First-principles data

When rhombohedral AuAg3In [R3m, No. 160] (+1.5% biaxial strain in the (0001) plane) is calculated with GGA-PBEsol, the a is 3.015 angstrom, the lattice parameter c is 34.62 angstrom, the mass density is 11.62 g cm⁻³, the mean nearest-neighbour (NN) spacing is 2.864 angstrom, the smallest first-neighbour distance of indium is 2.962 angstrom and the longest In–neighbour distance in the first coordination sphere is 3.015 angstrom.
When trigonal MgZnO2 [P3m1, No. 156] (P3m1 order with 50% unlike pairs) is calculated with r2SCAN meta-GGA, the E − E(P3m1 order, 17% unlike pairs) is -3.770 meV per atom.
When monoclinic SnGe3Si2N8 [Pm, No. 6] is calculated with PET-OMat-S (machine-learned potential), the wavenumber of the lowest-lying optical phonon at the Brillouin zone centre (negative if imaginary) is 89.32 cm^-1.
When delafossite CuAlO2 [R-3m, No. 166] is calculated with rigid-ion Morse (force field), the volume is 9.8 Å³/atom. Experimentally, CuAlO2 (R-3m) has a volume of 10.04 Å³/atom (diffraction).
When monoclinic Ta2I [C2/m, No. 12] is calculated with r2SCAN meta-GGA, the formation enthalpy is 0.50 eV atom⁻¹.
We ran GGA-PBEsol on orthorhombic GaAl3As4 [Amm2, No. 38] (+1.2% biaxial strain in the (100) plane) and found that its energy relative to the unstrained structure is 2.953 meV per atom and its avg. in-plane stress (+ = tension) is 1.750 GPa.
When orthorhombic TaReMo2P4 [Pmm2, No. 25] is calculated with GGA-PBE, the a is 3.198 angstrom, the b-axis length is 3.255 angstrom, the lattice parameter c is 11.37 angstrom, the mass density is 9.586 g cm⁻³, the mean nearest-neighbour (NN) spacing is 2.466 angstrom and the smallest first-neighbour distance of phosphorus is 2.456 angstrom.
We ran optB88-vdW on monoclinic GaAlAsP [Pm, No. 6] (-4.5% uniaxial strain along [010], other dimensions held) and found that its conduction-band effective mass is 0.30 m₀.
We ran HSEsol on tetragonal Sr2HfSnO6 [P4/mmm, No. 123] and found that its calculated band gap is 3.91 eV.
We ran GGA-PBE on trigonal EuSnNSb [P3m1, No. 156] and found that its formation enthalpy is -0.02 eV atom⁻¹.
We ran PET-OMAD-S+D3(BJ) (machine-learned potential) on trigonal SnPtS4 [P-3m1, No. 164] (remark: doubtful: it relaxed to a cell whose proportions differ from the given one's by over 8%) and found that its single-crystal elastic constant C44 is 29.44 GPa and its Poisson's ratio (Voigt–Reuss–Hill average) is 0.274.
When monoclinic VPtTe4 [P2/m, No. 10] (+0.75% uniaxial strain along [001]) is calculated with PBE+D3(BJ), the magnetization M is 0.27 μB per atom.
We ran PET-OMAD-S (machine-learned potential) on orthorhombic Ta2O5 [Cmmm, No. 65] and found that its volume is 13.8 Å³/atom. Experiment gives Ta2O5 (Pmmm) a volume of 12.73 Å³/atom (diffraction).
When cubic BaSrHf2O6 [Fm-3m, No. 225] (on the lattice of BaSrTi2O6) is calculated with r2SCAN meta-GGA, the calculated band gap is 4.54 eV.
We ran EAM (force field) on tetragonal Ta3Mo [P4/mmm, No. 123] and found that its wavenumber of the lowest-lying optical phonon at the Brillouin zone centre (negative if imaginary) is 86.67 cm^-1.
We ran r2SCAN+rVV10 on orthorhombic K2LiVS4 [Fddd, No. 70] and found that its conduction-band effective mass is 1.66 m₀.
We ran PET-OMat-S (machine-learned potential) on CdO [F-43m] and found that its VRH shear modulus G is 19.47 GPa, its Young's modulus (Voigt–Reuss–Hill average) is 54.56 GPa, its single-crystal elastic constant C11 is 104.9 GPa, its single-crystal elastic constant C12 is 85.28 GPa, its single-crystal elastic constant C44 is 30.72 GPa and its Poisson's ratio (Voigt–Reuss–Hill average) is 0.401.
When FeB-type TiSi [Pnma, No. 62] (-1% uniaxial strain along [010]) is calculated with GGA-PBEsol, the density of electronic states g(E) within roughly 0.2 eV on either side of the Fermi level is 0.298 states/eV per atom.
We ran GGA-PBE on orthorhombic HfTa3Si4 [Pmm2, No. 25] (at 10 GPa) and found that its longest Hf–neighbour distance in the first coordination sphere is 2.913 angstrom and its ΔV/V is -5.502 %.
When SbNbO4 [I-4m2] is calculated with GGA-PBEsol, the mass density is 5.203 g cm⁻³, the mean nearest-neighbour (NN) spacing is 2.024 angstrom, the a is 3.978 angstrom, the lattice parameter c is 11.24 angstrom and the average nearest-neighbor distance at the 6-coordinate Nb site is 2.005 angstrom. Experiment gives SbNbO4 (stibiocolumbite, Pna21) a density of 5.728 g/cm³ (calculated from X-ray cell).
When monoclinic Ga2Al3NP4 [Cm, No. 8] is calculated with GFN1-xTB (tight binding), the volume is 19.7 Å³/atom.
We ran GGA-PBE on α-Al2S3 [P61] and found that its ε_s is 8.6.
We ran r2SCAN meta-GGA on monoclinic HfTiO4 [Pc, No. 7] (+1.5% uniaxial strain along [001]) and found that its a is 4.811 angstrom, its b-axis length is 5.312 angstrom, its lattice parameter c is 5.070 angstrom, its mass density is 7.469 g cm⁻³, its mean nearest-neighbour (NN) spacing is 1.926 angstrom and its smallest first-neighbour distance of hafnium is 2.046 angstrom. In the lab, unstrained HfTiO4 (Pbcn) shows a density of 7.21 g/cm³.
When monoclinic InGaAl2O6 [Cm, No. 8] (+1.5% biaxial strain in the (100) plane) is calculated with GGA-PBE, the a is 12.30 angstrom, the b-axis length is 3.141 angstrom, the lattice parameter c is 6.038 angstrom, the mass density is 4.905 g cm⁻³, the mean nearest-neighbour (NN) spacing is 1.874 angstrom and the smallest first-neighbour distance of oxygen is 1.784 angstrom.